First-principles data

1. MnSe2O5 (space group C2/c): r2SCAN+U pressure derivative of the highest mode frequency 0.6 cm-1/GPa, Grüneisen parameter of the highest-frequency mode 0.03, minimum mode Grüneisen parameter γ$_{min}$ (ω ≥ 50 cm-1) -0.05, B 38 GPa
2. Cd1 Cs1 La1 Te3 (space group Cmcm, No. 63), temperature: 300 K: r2SCAN+rVV10 median v$_{g}$ (heat carriers, highest-κ direction) 1.1 km s⁻¹, median τ of heat-carrying phonons along the κ$_{max}$ direction 12 ps
3. B4 H20 K2 Mg1 N4 (space group I4$_{1}$/a, No. 88), electron transport: r2SCAN+SOC highest power factor normalised by the relaxation time at room temperature 4.2 ×10¹⁰ W/(m K² s), highest power factor normalised by the relaxation time at 600 K 10 ×10¹⁰ W/(m K² s), highest power factor normalised by the relaxation time at 900 K 14 ×10¹⁰ W/(m K² s)
4. Ba1 Sb2 (space group P2$_{1}$/m, No. 11), electron transport: r2SCAN+SOC (remark: The undoped crystal's own electrons and holes change the coefficient by 10 μV/K or more up to 10²⁰ per cm³ at 300 K, up to 10²⁰ at 600 K and up to 10²¹ at 900 K, and the second set's often at heavier doping and lower temperature too. Those values hang on the overlap, and on giving electrons and holes the same relaxation time. r2SCAN can close a real gap) highest power factor normalised by the relaxation time at room temperature 9.9 ×10¹⁰ W/(m K² s), highest power factor normalised by the relaxation time at 600 K 33 ×10¹⁰ W/(m K² s), highest power factor normalised by the relaxation time at 900 K 54 ×10¹⁰ W/(m K² s)
5. monoclinic potassium hexachlorostannate: r2SCAN and r2SCAN+rVV10 optical permittivity ε$_{opt}$ 2.81, vibrational part of the static dielectric constant 2.79, RI 1.68, n$_{max}$ − n$_{min}$ 0.003, R (below E$_{g}$) 0.064, electronic polarizability 21.8 Å³ per formula unit [experiment: K2SnCl6 (Fm-3m): refractive index = 1.653 (powder, at 589 nm, grain immersion in white light)]
6. B2 La1 O6 Rh1 (space group R-3, No. 148): DFT-r2SCAN (remark: without LO-TO splitting) maximum zone-center phonon frequency (no LO-TO splitting) 1258 cm^-1
7. Pr4Si3S12 (space group R3c), at 300 K: DFT-r2SCAN frequency at which the normalised accumulated lattice thermal conductivity for 100 nm crystallites reaches 50% 42 cm^-1, frequency at which the normalised accumulated lattice thermal conductivity for 100 nm crystallites reaches 90% 136 cm^-1
8. PdSi3P2 (space group P1), electrons: HSE06+SOC thermopower at 600 K for a doping level of 1e+18 cm⁻³ -234 μV K⁻¹, thermopower at 600 K for a doping level of 1e+19 cm⁻³ -239 μV K⁻¹, thermopower at 600 K for a doping level of 1e+20 cm⁻³ -104 μV K⁻¹
9. ordered Ba$_{1.5}$Sr$_{0.5}$CaMoO$_{6}$ (space group P-4m2, No. 115): DFT-r2SCAN powder d$_{eff}$ 0.22 pm/V, maximum SHG coefficient d for parallel pump and harmonic polarizations 0.31 pm/V, Miller coefficient 0.006 pm/V
10. Ag2 Ba1 Se2 (space group P-3m1, No. 164): HSE06+SOC S (undoped, τ ∝ 1/DOS, 900 K) -846 μV K⁻¹
11. In1 Rh2 Sb1 Ta2 (space group I-42d, No. 122): r2SCAN+SOC (remark: The undoped crystal's own electrons and holes change the coefficient by 10 μV/K or more up to 10¹⁹ per cm³ at 900 K, and the second set's often at heavier doping and lower temperature too. Those values hang on the gap, and on giving electrons and holes the same relaxation time. HSE06 gives these bands a gap of 1.21 eV) S (undoped, τ ∝ 1/DOS, 600 K) -289 μV K⁻¹, S (undoped, τ ∝ 1/DOS, 900 K) -262 μV K⁻¹
12. Bi1 Ca3 N1 (space group P6$_{3}$/mmc, No. 194), temperature: 600 K: r2SCAN+rVV10 median v$_{g}$ (heat carriers, highest-κ direction) 3.2 km s⁻¹, median τ of heat-carrying phonons along the κ$_{max}$ direction 1.6 ps
13. rhodium(III) oxide (Rh$_{2}$O$_{3}$) (space group Pbcn, No. 60), hole carriers: r2SCAN+SOC (remark: The undoped crystal's own electrons and holes change the coefficient by 10 μV/K or more up to 10¹⁸ per cm³ at 600 K and up to 10¹⁹ at 900 K, and the second set's often at heavier doping and lower temperature too. Those values, of which some even have their sign reversed, hang on the gap, and on giving electrons and holes the same relaxation time. r2SCAN usually makes a gap too narrow. HSE06 gives these bands a gap of 2.53 eV) thermopower at 600 K for a doping level of 1e+18 cm⁻³ 807 μV K⁻¹, thermopower at 600 K for a doping level of 1e+19 cm⁻³ 622 μV K⁻¹, thermopower at 600 K for a doping level of 1e+20 cm⁻³ 424 μV K⁻¹, thermopower at 600 K for a doping level of 1e+21 cm⁻³ 232 μV K⁻¹
14. Cu2 Ge1 Hg1 S3 Te1 (space group Cm, No. 8): DFT-r2SCAN formation enthalpy -0.29 eV/atom
15. Cr2 Hf1 S4 (space group C2/m, No. 12), temperature: 300 K: DFT-r2SCAN ω at 50% κ$_{ph}$ accumulation 50 cm^-1, ω at 90% κ$_{ph}$ accumulation 133 cm^-1
16. As1 Hg1 P1 (space group R3m, No. 160): r2SCAN+rVV10 energy above the convex hull 62 meV per atom, cohesive energy of the solid 2.39 eV/atom, density 6.87 g cm⁻³, E$_{form}$ (SOC) 0.084 eV/atom
17. Ca4 Mg1 S5 (space group Immm, No. 71), hole carriers: HSE06+SOC thermopower at 600 K for a doping level of 1e+18 cm⁻³ 634 μV K⁻¹, thermopower at 600 K for a doping level of 1e+19 cm⁻³ 436 μV K⁻¹, thermopower at 600 K for a doping level of 1e+20 cm⁻³ 248 μV K⁻¹, thermopower at 600 K for a doping level of 1e+21 cm⁻³ 97 μV K⁻¹
18. Cr1 Mg6 S8 (space group Fm-3m, No. 225), temperature: 300 K: DFT-r2SCAN ω at 50% κ$_{ph}$ accumulation 72 cm^-1, ω at 90% κ$_{ph}$ accumulation 237 cm^-1
19. Gd3 O3 Sb1 (space group C2/m, No. 12), temperature: 600 K: DFT-r2SCAN ω at 50% κ$_{ph}$ accumulation 46 cm^-1, ω at 90% κ$_{ph}$ accumulation 151 cm^-1
20. ordered Mg$_{0.75}$Zn$_{0.25}$O (space group P4/mmm, No. 123): DFT-r2SCAN axial thermal expansivity (1/a)(da/dT) at room temperature 11.3 ppm/K, axial thermal expansivity (1/b)(db/dT) at room temperature 11.3 ppm/K, c-axis CTE at room temperature 11.2 ppm/K
21. Ba2CaPd3O6 (space group Fmmm): DFT-r2SCAN (remark: without LO-TO splitting) maximum zone-center phonon frequency (no LO-TO splitting) 576 cm^-1
22. Sb2TeS5 (space group Cmcm), electrons: HSE06+SOC thermopower at room temperature for a doping level of 1e+18 cm⁻³ -456 μV K⁻¹, thermopower at room temperature for a doping level of 1e+19 cm⁻³ -261 μV K⁻¹, thermopower at room temperature for a doping level of 1e+20 cm⁻³ -85 μV K⁻¹, thermopower at room temperature for a doping level of 1e+21 cm⁻³ -6 μV K⁻¹
23. Cu2 Hg1 S2 Se2 Si1 (space group C2, No. 5), electron transport: r2SCAN+SOC (remark: The undoped crystal's own electrons and holes change the coefficient by 10 μV/K or more up to 10¹⁸ per cm³ at 600 K and up to 10¹⁹ at 900 K, and the second set's often at heavier doping and lower temperature too. Those values hang on the gap, and on giving electrons and holes the same relaxation time. r2SCAN usually makes a gap too narrow. HSE06 gives these bands a gap of 1.19 eV) thermopower at room temperature for a doping level of 1e+18 cm⁻³ -234 μV K⁻¹, thermopower at room temperature for a doping level of 1e+19 cm⁻³ -88 μV K⁻¹, thermopower at room temperature for a doping level of 1e+20 cm⁻³ -47 μV K⁻¹
24. Ca1 P2 Sr2 (space group Cmc2$_{1}$, No. 36), temperature: 600 K: r2SCAN+rVV10 median phonon MFP for thermal transport 19 nm, median group velocity v$_{g}$ of the heat carriers 2.5 km s⁻¹, median lifetime of heat-carrying phonons 6.2 ps